Simulation summary

Calculations on O_N (next to 3 Hf, 2 Ti and 1 Zr) in monoclinic TiZrHf2N4 (P2/m) (dopant: O, 25%) with GGA-PBE yield a mean density of states in a window of roughly ±0.4 eV centred on EF of 0.362 states/eV per atom.

Calculations on cubic AuAl15Sc16 (Fm-3m) with GGA-PBEsol yield a mean density of states in a window of roughly ±0.4 eV centred on EF of 0.580 states/eV per atom.

Calculations on O_C in monoclinic Ti5C2N3 (C2/m) (1 of 6 replaced) with r2SCAN+D3(BJ)-ATM yield a mean density of states in a window of roughly ±0.4 eV centred on EF of 0.334 states/eV per atom.

Calculations on Hf3TiN4 (Pm-3m) with WC yield a mean density of states in a window of roughly ±0.4 eV centred on EF of 0.360 states/eV per atom.

Calculations on Ni substituting for Co (next to 12 Co) in Co3Cu (P-6m2) (16.7% Ni) with WC yield a mean density of states in a window of roughly ±0.4 eV centred on EF of 1.030 states/eV per atom, an electron spin polarization in an energy window around EF of -63.27 %, a net magnetic moment of the simulation cell (spin only) of 8.849 Bohr magnetons and a maximum site-projected spin moment of 1.717 Bohr magnetons.

Calculations on a neutral Mn-on-Co antisite in MnFeCoSi (F-43m) (32-atom cell) with GGA-PBEsol yield a mean density of states in a window of roughly ±0.4 eV centred on EF of 0.935 states/eV per atom, an electron spin polarization in an energy window around EF of 23.76 %, a net magnetic moment of the simulation cell (spin only) of 28.61 Bohr magnetons and a maximum site-projected spin moment of 2.380 Bohr magnetons.

Calculations on orthorhombic Ir3RuO8 (Cmmm) with GGA-PBE yield a mean density of states in a window of roughly ±0.4 eV centred on EF of 0.493 states/eV per atom.

Calculations on Ta_Hf (site 2 of 2) in rhombohedral ZrHf3C4 (R-3m) (1 of 12 replaced) with GGA-PBE yield a mean density of states in a window of roughly ±0.4 eV centred on EF of 0.158 states/eV per atom.

With r2SCAN+rVV10, we obtain for orthorhombic Re2YSiB (Cmcm) a mean density of states in a window of roughly ±0.4 eV centred on EF of 0.476 states/eV per atom.

With GGA-PBEsol, we obtain for V_Si× (next to 4 Hf and 4 Si) in C49 HfSi2 (30-atom supercell) a mean density of states in a window of roughly ±0.4 eV centred on EF of 0.250 states/eV per atom.

Calculations on a neutral Hf vacancy (site 1 of 4) in Hf2CN (P2/m) (24-atom cell) with GGA-PBEsol yield a mean density of states in a window of roughly ±0.4 eV centred on EF of 0.145 states/eV per atom.

Calculations on TbAuCu4 (F-43m) with GGA-PBE yield a mean density of states in a window of roughly ±0.4 eV centred on EF of 1.229 states/eV per atom, an electron spin polarization in an energy window around EF of -61.10 % and a maximum site-projected spin moment of 5.779 Bohr magnetons. Experiment gives TbAuCu4 (F-43m) an ordered moment of 8.9 μB (for Tb, neutron powder diffraction).

With GGA-PBE, we obtain for C substituting for N in WMoN2 (P63/mmc) (1 in 16) a mean density of states in a window of roughly ±0.4 eV centred on EF of 0.367 states/eV per atom.

With LDA, we obtain for Ru3Ir5 (Amm2) a mean density of states in a window of roughly ±0.4 eV centred on EF of 1.033 states/eV per atom.

With GGA-PBEsol, we obtain for Zr substituting for Hf in HfTiGe2 (Pmma) (12.5% Zr) a mean density of states in a window of roughly ±0.4 eV centred on EF of 0.533 states/eV per atom.

With LDA, we obtain for Nb_Hf (15-fold site) in hexagonal Hf5Si3 (P63/mcm) (dopant: Nb, 10%) a mean density of states in a window of roughly ±0.4 eV centred on EF of 0.574 states/eV per atom.

With GGA-PBE, we obtain for V_Al× in tetragonal Al2NiRu (P4/mmm) (32-atom supercell) a mean density of states in a window of roughly ±0.4 eV centred on EF of 0.479 states/eV per atom.

With GGA-PBEsol, we obtain for V_Pd× in cubic PdSe2 (Pa-3) (24-atom supercell) a mean density of states in a window of roughly ±0.4 eV centred on EF of 0.565 states/eV per atom.

With PBE+D3(BJ), we obtain for Sc_Mo (site 2 of 2) in trigonal Mo2WNbS8 (P3m1) (1 of 6 replaced) a mean density of states in a window of roughly ±0.4 eV centred on EF of 0.320 states/eV per atom.

With GGA-PBEsol, we obtain for V_C× (next to 6 Zr) in cubic TiZr3C4 (Pm-3m) (32-atom supercell) a mean density of states in a window of roughly ±0.4 eV centred on EF of 0.208 states/eV per atom.

Calculations on Co_Si× in orthorhombic RuNiCo2Si8 (Fmmm) (24-atom supercell) with GGA-PBE yield a mean density of states in a window of roughly ±0.4 eV centred on EF of 0.425 states/eV per atom, an electron spin polarization in an energy window around EF of -3.20 %, a net magnetic moment of the simulation cell (spin only) of 0.657 Bohr magnetons and a maximum site-projected spin moment of 0.604 Bohr magnetons.

Calculations on Ge_Si (site 4 of 4) in orthorhombic TiZrSi4 (Amm2) (1 of 20 replaced) with LDA yield a mean density of states in a window of roughly ±0.4 eV centred on EF of 0.297 states/eV per atom.

Calculations on Cu3Au-type Zn3Ti with LDA yield a mean density of states in a window of roughly ±0.4 eV centred on EF of 0.711 states/eV per atom.

With GGA-PBEsol, we obtain for Ni_Co (next to 9 Co and 3 Pd) in rhombohedral PdCo5 (R32) (1 of 20 replaced) a mean density of states in a window of roughly ±0.4 eV centred on EF of 0.950 states/eV per atom, an electron spin polarization in an energy window around EF of -61.71 %, a net magnetic moment of the simulation cell (spin only) of 33.7 Bohr magnetons and a maximum site-projected spin moment of 1.706 Bohr magnetons.